a trigonal TiMoAlC(11-20) slab [P-3m1] (7.6 Å film) was studied in GGA-PBEsol, where its ⟨dNN⟩ equals 2.202 Å, its z_max − z_min of the slab's atomic positions equals 6.229 Å and its min. internuclear distance equals 1.997 Å.
tetragonal TaNbSe8 [P422] was studied in PW91 (remark: doubtful: it includes the strain energy of another functional's geometry), where its TaSe4–NbSe4 mixing energy (P4/mcc endmembers as reference) equals -0.851 meV per atom.
The (110) surface of rock-salt NaCl [Fm-3m] (8.0 Å film) was studied in r²SCAN, where its electron affinity χ equals 1.57 eV. In experiments on NaCl (Fm-3m), the electron affinity is 0.8 eV (published photoelectric threshold minus luminescence-excitation gap).
a C49-TiSi2(001) slab (7.1 Å film) was studied in LDA, where its ⟨dNN⟩ equals 2.433 Å, its z_max − z_min of the slab's atomic positions equals 5.483 Å and its min. internuclear distance equals 2.347 Å.
a cubic Ag2O(111) slab [Pn-3m] (5.4 Å film) was studied in LDA (remark: doubtful: it includes the strain energy of another functional's geometry), where its surface energy σ equals 0.77 J m-2.
alpha-ZrNI was studied in r2SCAN+D3(BJ), where its calculated E_gap equals 1.67 eV.
orthorhombic ScInN2 [Pmmn] was studied in GGA-PBEsol, where its bulk modulus equals 194 GPa.
A sheet of Bi4S3Te3 [C2/m] (1 layer) was studied in PBE+D3(BJ), where its ⟨dNN⟩ equals 2.854 Å, its vertical distance between the top and bottom atoms equals 7.860 Å, its a-axis lattice constant equals 4.171 Å and its b-axis length equals 7.134 Å.
an orthorhombic CSi3(100) slab [Fmm2] (10.2 Å film) was studied in Tersoff (force field), where its surface energy σ equals 1.55 J m-2.
PbScAlSnO6 [R3] was studied in HSE (remark: doubtful: it includes the strain energy of another functional's geometry), where its PbAl2SnO6–PbSc2SnO6 mixing energy (R3 endmembers as reference) equals -11.14 meV per atom.
Within MACE-MPA-0 (machine-learned potential), monoclinic CoNiGeSi [P2_1] is found to have a G_Hill of 72.09 GPa, a Hill-averaged Young's modulus of 191.3 GPa, an isotropic Poisson ratio (VRH) of 0.327, a speed of sound (longitudinal, polycrystalline) of 6.025 km s⁻¹, a polycrystalline transverse sound velocity of 3.055 km s⁻¹ and a Debye temperature from elastic constants of 448.6 K.
A thin (001)-oriented layer of HfZrO4 (about 8 Å thick ({101} on the underlying tetragonal axes), with Se for the outermost O) was studied in HSE06@PBE, where its electron affinity χ equals 4.33 eV.
Within r²SCAN, a neutral vacant Mo site (VMo) in rhombohedral WMo3 [R-3m] (32-atom cell) is found to have a DOS within ~0.4 eV of EF of 0.529 states/eV per atom.
An ultrathin sheet of monoclinic SnPtS2Se2 [C2/m] (2 layers) was studied in r2SCAN+rVV10+SOC, where its ionisation energy equals 5.67 eV.
an epsilon-Ag3Sn(001) slab [Pmmn] (15.8 Å film) was studied in GGA-PBE, where its calculated E_gap equals 0.00 eV. Experiment gives bulk Ag3Sn (Pmmn) a band gap of 0 eV (a metal, no gap).
Within LDA, monoclinic SrCaZnWO6 [Pc] is found to have a mean Sr–neighbor distance (8 nearest neighbors) of 2.583 Å and a mean Ca–neighbor distance (8 nearest neighbors) of 2.489 Å.